Simulation summary

| compound | space group | functional | average volume per atom [Å3/atom] | observed |
|---|---|---|---|---|
| Ge-III | - | PET-OMat-S (machine-learned potential) | 21.7 | volume = 20.45 Å³/atom (diffraction) |
| ZrO2 | Pnma | SevenNet-l3i5 (machine-learned potential) | 21.9 | ZrO2 (P21/c): volume = 11.74 Å³/atom (diffraction) |
| YSc5N6 | C2/m | PET-OMat-S (machine-learned potential) | 12.1 | - |
| TaNbO5 | Pmn2_1 | PBE | 14.2 | - |
| ZnGe2O5 | Cmcm | PBE | 11.2 | - |
| Mn2Fe3 | Fmmm | PET-OMat-S (machine-learned potential) | 11.2 | - |
| Hf3ZrSe8 | P2/m | rev-vdW-DF2 | 25.4 | - |
| La3ScO6 | R3 | PBE | 16.0 | - |
| Li4Na2HgPb | P4/mmm | r2SCAN | 20.7 | - |
| Mo2Co | I4/mcm | PET-OMat-S (machine-learned potential) | 14.0 | - |
| GeSi5N8 | Pm | PBEsol | 10.8 | - |
| Zn5S2Se2Te | I-4m2 | SevenNet-l3i5+D3(BJ) (machine-learned potential) | 22.4 | - |
| sulvanite Cu3VS4 | - | PET-OMat-S (machine-learned potential) | 19.8 | volume = 19.59 Å³/atom (diffraction) |
| cubic NaNbO3 | - | MACE-MPA-0 (machine-learned potential) | 12.9 | volume = 12.24 Å³/atom (diffraction) |
| WSSe | P-3m1 | r²SCAN+D3(BJ) | 19.2 | - |
| BaCuGaP2 | I-4m2 | PET-OMAD-S (machine-learned potential) | 19.8 | - |
| SnSi3 | P3m1 | CHGNet 0.3.0 (machine-learned potential) | 23.8 | - |
| Si3Sn2C | P321 | SevenNet-l3i5 (machine-learned potential) | 20.9 | - |
| K2NiF6 | Fm-3m | LDA | 12.9 | - |
| Sn2CGe | P3m1 | PBE | 22.7 | - |
| Zr2V3Zn | R-3m | PBE | 16.7 | - |
| Ga2ScAl3B2N8 | Cm | MACE-MPA-0 (machine-learned potential) | 9.9 | - |
| rocksalt YSb | - | r2SCAN | 29.9 | volume = 29.28 Å³/atom (diffraction) |
| Zr2PtCu | P4/mmm | PBEsol | 17.5 | - |